First-principles data

At the DFT (r2SCAN) level, LaNbN₂ in Pnma, no. 62 shows a volume of 14.1 Å³/atom.

At the DFT (r2SCAN) level, In₂Ti₂O₇ in C2/m, no. 12 shows a volume of 13.7 Å³/atom.

Experiment gives ErMnO3 (P63cm) a volume of 12.32 Å³/atom (293 K, diffraction). At the r2SCAN+U level, orthorhombic erbium manganite shows a volume of 11.1 Å³/atom.

According to r2SCAN+rVV10, YPt₂Si₂ in P4/nmm, no. 129 has a volume of 17.0 Å³/atom.

According to DFT (r2SCAN), ZrTiCo₄ in F4̄3m, no. 216 has a volume of 13.2 Å³/atom.

According to r2SCANh, BaCu₄S₄ in P3̄m1, no. 164 has a volume of 18.3 Å³/atom.

According to r2SCAN+rVV10, Sc₅Ru in C2/m, no. 12 (spin-unpolarized) has a volume of 21.9 Å³/atom.

At the DFT (r2SCAN) level, In3Ga5O12 in Ia-3d shows a volume of 11.1 Å³/atom.